{"compound": "hexagonal Fe₃Ge₂", "space_group": "P6̄m2", "method": "LDA", "speed of sound (shear waves, polycrystal) [km/s]": 3.154, "Debye temperature ΘD from the average sound velocity [K]": 449.9}
{"compound": "ZrTi2N3", "space_group": "C2/m", "system": "C2/m order", "method": "PET-OMat-S (machine-learned potential)", "speed of sound (shear waves, polycrystal) [km/s]": 4.733, "Debye temperature ΘD from the average sound velocity [K]": 715.6}
{"compound": "monoclinic Sc₂InGaS₆", "space_group": "Cm", "method": "LDA", "speed of sound (shear waves, polycrystal) [km/s]": 2.671, "Debye temperature ΘD from the average sound velocity [K]": 325.1}
{"compound": "delta′-NbN", "space_group": "P63/mmc", "method": "GGA-PBE", "speed of sound (shear waves, polycrystal) [km/s]": 4.718, "Debye temperature ΘD from the average sound velocity [K]": 703.0, "experiment": "NbN (hexagonal epsilon-NbN, P63/mmc): transverse speed of sound 4.91 km/s (ceramic, 300 K, ultrasonic interferometry), Debye temperature 738 K (ceramic, 300 K, from elastic constants, ultrasonic interferometry)"}
{"compound": "rock-salt CdS", "space_group": "Fm3̄m", "method": "LAK", "speed of sound (shear waves, polycrystal) [km/s]": 2.434, "Debye temperature ΘD from the average sound velocity [K]": 291.3, "experiment": "CdS (hexagonal, P63mc): Debye temperature 215 K; CdS (hexagonal, point group 6mm, P63mc): transverse speed of sound 1800 m/s (single crystal, shear mode)"}
{"compound": "CrMn2GaN", "space_group": "P4/mmm", "system": "P4/mmm order with 33% unlike pairs", "method": "SevenNet-l3i5 (machine-learned potential)", "speed of sound (shear waves, polycrystal) [km/s]": 3.484, "Debye temperature ΘD from the average sound velocity [K]": 522.9}
{"compound": "monoclinic LiGaS₂", "space_group": "P2₁", "method": "PET-OMAD-S+D3(BJ) (machine-learned potential)", "speed of sound (shear waves, polycrystal) [km/s]": 2.539, "Debye temperature ΘD from the average sound velocity [K]": 316.5}
{"compound": "cubic PtPdSi", "space_group": "P4̄3m", "method": "PET-OMat-S (machine-learned potential)", "speed of sound (shear waves, polycrystal) [km/s]": 1.629, "Debye temperature ΘD from the average sound velocity [K]": 219.7}
{"compound": "cubic TiS₂", "space_group": "Pa3̄", "method": "PBE+D3(BJ)", "speed of sound (shear waves, polycrystal) [km/s]": 3.279, "Debye temperature ΘD from the average sound velocity [K]": 423.0, "experiment": "TiS2 (P-3m1): Debye temperature 234 K (calorimetric, from T^3 term below 7 K, low-temperature heat capacity)"}
{"compound": "hexagonal TaWTiN₃", "space_group": "P6̄2c", "method": "MACE-MPA-0 (machine-learned potential)", "speed of sound (shear waves, polycrystal) [km/s]": 2.560, "Debye temperature ΘD from the average sound velocity [K]": 393.6}
{"compound": "hexagonal WO₃", "space_group": "P6/mmm", "method": "LDA", "speed of sound (shear waves, polycrystal) [km/s]": 4.293, "Debye temperature ΘD from the average sound velocity [K]": 577.6, "experiment": "WO3 (phase not stated): Debye temperature 380 K (1 to 55 K, calorimetric, heat capacity)"}
{"compound": "orthorhombic TlCl", "space_group": "Cmcm", "method": "GGA-PBEsol", "speed of sound (shear waves, polycrystal) [km/s]": 1.000, "Debye temperature ΘD from the average sound velocity [K]": 109.0, "experiment": "TlCl (CsCl type, Pm-3m): transverse speed of sound 1.159 km/s (298 K, Hill average from single-crystal constants, ultrasonic pulse); TlCl (cubic, Pm-3m): Debye temperature 126 K (single crystal)"}